When orthorhombic strontium lutetium oxide (Cmcm) is calculated with DFT-HSE06, the theoretical energy band gap is 4.70 eV.
We ran DFT-HSE06 on orthorhombic Ga2GeO5 (Pnnm) and found that its theoretical energy band gap is 4.50 eV.
When trigonal Nb2Mn2Mg2O9 (P-3c1) is calculated with DFT-HSE06, the theoretical energy band gap is 3.60 eV.
We ran r²SCANh on monoclinic SnHfO4 (P2/c) and found that its theoretical energy band gap is 5.13 eV.
When tetragonal Mg2Cs3Cl7 (I4/mmm) is calculated with r²SCAN+rVV10, the theoretical energy band gap is 5.43 eV.
We ran r²SCAN+rVV10 on cubic Nb3Sb2Te5 (Pm-3m) (no spin) and found that its theoretical energy band gap is 0.64 eV.
When rhombohedral ordered Sc2Sn0.125Ge1.875O7 (R-3m) is calculated with DFT-HSE06, the theoretical energy band gap is 5.53 eV.
When ZrTi2O6 (Pbcn) is calculated with DFT-HSE06, the theoretical energy band gap is 4.90 eV.
We ran optB86b-vdW on 1T-titanium diselenide and found that its theoretical energy band gap is 0.00 eV. In experiments on TiSe2 (P-3m1), the band gap is 0.08 eV (1T, normal state (1x1x1), 300 K, ARPES).
We ran HSE06+D3 on AgCd2GaSe4 (Cm) and found that its theoretical energy band gap is 0.71 eV. In the lab, AgCd2GaSe4 (phase not stated) shows a band gap of 1.7 eV (293 K, approximate value).
We ran an optimally tuned hybrid with spin-orbit coupling on KZn(CO3)F (P-6c2) and found that its theoretical energy band gap is 8.50 eV.
We ran DFT-r2SCAN on triclinic Pt17WLa27 (P1) and found that its theoretical energy band gap is 0.00 eV.